First-principles data

magnesium sesquicarbide (C2/m) by OFR2 -> calculated largest energy gap near the Fermi level 1.713 eV, calculated HOMO-LUMO energy gap ΔEHL 1.713 eV
CdZn2O3 (Cc), neutral vacancy on the O sublattice (V_{O}) (site 2 of 3), 36-atom cell by DFT-HSE06 -> calculated largest energy gap near the Fermi level 1.910 eV, calculated HOMO-LUMO energy gap ΔEHL 1.910 eV
Mg3Zn4O7 (Imm2), F-on-O substitution (F_{O}) (site 4 of 4), 1 in 14 by DFT-HSE06 -> calculated largest energy gap near the Fermi level 2.814 eV, calculated HOMO-LUMO energy gap ΔEHL 0.000 eV
α-PbO2-type germania by PBEsol+D3(BJ) -> calculated largest energy gap near the Fermi level 2.029 eV, calculated HOMO-LUMO energy gap ΔEHL 2.029 eV [expt.: GeO2 (rutile, P42/mnm): band gap 4.68 eV]
1T-tin(IV) selenide by HLE17 -> calculated largest energy gap near the Fermi level 0.936 eV, calculated HOMO-LUMO energy gap ΔEHL 0.936 eV [expt.: band gap 1.21 eV (300 K, piezoreflectance)]
strontium aluminum niobate (Fm-3m), Fe-on-Al substitution (Fe_{Al}), 1 in 4 by DFT-PBEsol (remark: doubtful) -> calculated largest energy gap near the Fermi level 1.053 eV
LiCNS (Pnma) by DFT-HSE06 -> calculated largest energy gap near the Fermi level 4.818 eV, calculated HOMO-LUMO energy gap ΔEHL 4.818 eV
In5AlP2As4 (Cm), neutral Al self-interstitial (Al_{i}), 36-atom cell by TM -> calculated largest energy gap near the Fermi level 0.296 eV, calculated HOMO-LUMO energy gap ΔEHL 0.000 eV